crystal  symmetry  case  functional  remark  result  lab value
delta-Al3Ni2  No. 164  +1.6% uniaxial deformation along [0001]  PBE  -  DOS near E_F (about ±0.2 eV) 0.271 states/eV per atom; E_strained − E_unstrained 2.898 meV atom⁻¹; applied uniaxial stress (σ > 0 for tension) 4.076 GPa  -
beta-iron monoboride  No. 62  -  LDA  -  net spin moment 0.54 μ_B/atom  saturation moment per atom = 0.549 μB (powder, magnetometry)
B2PN  -  two-dimensional structure, uniaxial Δa/a_0 = +1.6% at fixed transverse dimensions, with a the shortest lattice vector  PBE  -  electron affinity 3.23 eV  -
half-Heusler TiCoAs  -  -  PET-OMat-S (machine-learned potential)  -  bulk elastic modulus 156 GPa  -
marcasite-type RuSb2  Pnnm  +2% biaxial strain in the (001) plane, other dimensions held  PBEsol  -  minimum optical phonon frequency ω_min at the Γ point (imaginary modes negative) 85.74 cm-1  -
rock-salt TiC  Fm-3m  -  PBE  without LO-TO splitting  highest optical phonon frequency at Γ 513 cm-1  -
FeCoB2  No. 11  -0.75% uniaxial deformation along [010]  PET-OMat-S (machine-learned potential)  -  cell volume per atom 7.8 Å^3/atom  -
YNbO4  P21/c  +1.2% biaxial strain in the (001) plane  r2SCAN  -  E_strained − E_unstrained 3.069 meV atom⁻¹; average in-plane normal stress (+ tensile, − compressive) 3.366 GPa  -